Calculated properties

NbMo$_{5}$ (space group Cmmm), under biaxial strain of +2% in the (001) plane, other dimensions fixed by RPBE -> DOS near E$_{F}$ (about ±0.2 eV) 0.556 states/eV per atom
NaLaAu4O8 (space group I-4) by PBE+D3 (remark: doubtful: it includes the strain energy of another functional's geometry) -> heat of formation -1.01 eV atom⁻¹
NaCl-type terbium arsenide, +1% axial strain in the [110] direction by PBEsol -> magnetic moment per atom 2.99 μB/atom
LiNi$_{3}$O$_{2}$F$_{6}$ (space group P2$_{1}$/c) by PBE+U -> unit-cell parameter a 5.537 angstrom, lattice parameter b 4.633 angstrom, unit-cell edge length c 10.04 angstrom, interaxial angle β in the conventional cell 96.00 deg
GeSi$_{2}$O$_{6}$ (space group C2), -2.4% equibiaxial strain in (001) by PBEsol -> elastic strain energy 3.848 meV atom⁻¹, average in-plane stress (tensile positive) -2.018 GPa
NbMo (space group Cmm2), -0.5% biaxial strain in the (001) plane by PBEsol -> DOS near E$_{F}$ (about ±0.2 eV) 0.634 states/eV per atom, elastic strain energy 0.927 meV atom⁻¹, average in-plane stress (tensile positive) -1.683 GPa
MnNiInSn (space group F-43m) by MS2 -> magnetic moment per atom 1.02 μB/atom
B32 LiIn by optB86b-vdW (remark: without LO-TO splitting) -> highest-frequency Γ mode without LO–TO splitting 275 cm⁻¹
Cr2MoCN2 (space group Amm2), P = 6 GPa by MACE-MPA-0 (machine-learned potential) -> cell volume per atom 8.6 Å³/atom
rhombohedral lanthanum ferrite, under an applied pressure of 6 GPa by MS2 -> magnetic moment per atom 0.00 μB/atom [lab value: LaFeO3 (orthorhombic perovskite, Pnma) at ambient pressure: saturation moment per atom = 0.0088 μB (single crystal, in a saturating field, weak ferromagnetic moment of canted antiferromagnet, bulk)]
PbGe$_{2}$SiO$_{8}$ (space group P3) by SevenNet-l3i5 (machine-learned potential) (remark: without LO-TO splitting) -> highest-frequency Γ mode without LO–TO splitting 1060 cm⁻¹
Pb$_{2}$MgMoO$_{6}$ (space group Fm-3m) by MACE-MPA-0 (machine-learned potential) (remark: without LO-TO splitting) -> highest-frequency Γ mode without LO–TO splitting 778 cm⁻¹
AlN (space group Fm-3m), +2% uniaxial strain along [111] by revTPSS (remark: without LO-TO splitting) -> highest-frequency Γ mode without LO–TO splitting 437 cm⁻¹ [lab value: AlN (F-43m): highest zone-centre phonon = 646 cm⁻¹ (film, infrared spectroscopic ellipsometry)]
ordered Ga$_{0.5}$Al$_{0.5}$Bi (space group R3m) by PBE -> bulk elastic modulus 37 GPa
Mo$_{7}$CrN$_{8}$ (space group Cm), -1.5% equibiaxial strain in (001) by LDA -> DOS near E$_{F}$ (about ±0.4 eV) 0.453 states/eV per atom
LuScSi$_{2}$O$_{7}$ (space group C2), -1.6% equibiaxial strain in (010) by PBEsol -> directionally averaged hole effective mass (harmonic mean) 2.829 m₀, elastic strain energy 5.370 meV atom⁻¹, average in-plane stress (tensile positive) -4.312 GPa
Pb$_{2}$ZnTe$_{3}$ (space group I4/mmm), under an applied pressure of 0.5 GPa by r2SCAN -> unit-cell parameter a 4.518 angstrom, unit-cell edge length c 18.40 angstrom, ρ 7.628 g/cm³, average nearest-neighbor distance ⟨d$_{NN}$⟩ 2.883 angstrom, d$_{min}$(Te–first shell) 2.723 angstrom, longest Te–neighbour distance in the first coordination sphere 3.195 angstrom
TlYS2 (space group R-3m) by r2SCAN -> calculated lowest direct band-gap energy E$_{dir}$ 2.958 eV
ordered W$_{0.5}$Mo$_{0.5}$S$_{3}$ (space group Cmmm) by PET-OMAD-S (machine-learned potential) -> lowest q = 0 optical phonon frequency ν$_{opt}$ (minus sign if imaginary) -132.3 cm⁻¹
Mg$_{2}$CdZn$_{2}$O$_{5}$ (space group R3m), -1% axial strain in the [11-20] direction by LDA -> directionally averaged hole effective mass (harmonic mean) 0.904 m₀
ZnCu$_{3}$S$_{4}$ (space group P4mm), in the unit cell of CdCu$_{3}$S$_{4}$ by PBE -> calculated energy gap 0.00 eV
HfNb$_{2}$TiO$_{8}$ (space group Pmm2) by SevenNet-l3i5 (machine-learned potential) -> heat of formation -2.74 eV atom⁻¹
HfSi$_{3}$C$_{2}$Ge$_{2}$ (space group P3m1) by r2SCAN+rVV10 (remark: doubtful: it includes the strain energy of another functional's geometry) -> heat of formation 0.10 eV atom⁻¹
Cs2ThF6 (space group P-62m) by PBEsol -> bulk elastic modulus 44 GPa
GeSSe (space group C2/m) by rev-vdW-DF2 -> cell volume per atom 21.9 Å³/atom
MgSn$_{3}$O$_{4}$ (space group P4mm), in the unit cell of CdSn$_{3}$O$_{4}$ by r2SCAN+D3(BJ) -> electron effective mass m* 0.44 m₀
GeBiSb$_{3}$Te$_{7}$ (space group P3m1) by HSE06 (remark: doubtful: the step to a band edge, which was taken from another method's bands, may not hold here) -> calculated lowest direct band-gap energy E$_{dir}$ 0.439 eV
IrPt$_{3}$Ni$_{4}$Si$_{8}$ (space group Pm) by r2SCAN (remark: doubtful: it includes the strain energy of another functional's geometry) -> heat of formation -0.59 eV atom⁻¹
TiMo3 (space group Cmmm) by SevenNet-l3i5 (machine-learned potential) -> bulk elastic modulus 218 GPa
Cd3SbAs (space group Cmme), at 4.5 GPa by r2SCAN -> calculated energy gap 0.00 eV
perovskite KMgF3 (space group Pm-3m) by WC -> cell volume per atom 12.7 Å³/atom [lab value: volume = 12.70 Å³/atom (diffraction)]
In$_{2}$Ga$_{3}$P$_{3}$As$_{2}$ (space group Cm) by PBE -> cell volume per atom 24.1 Å³/atom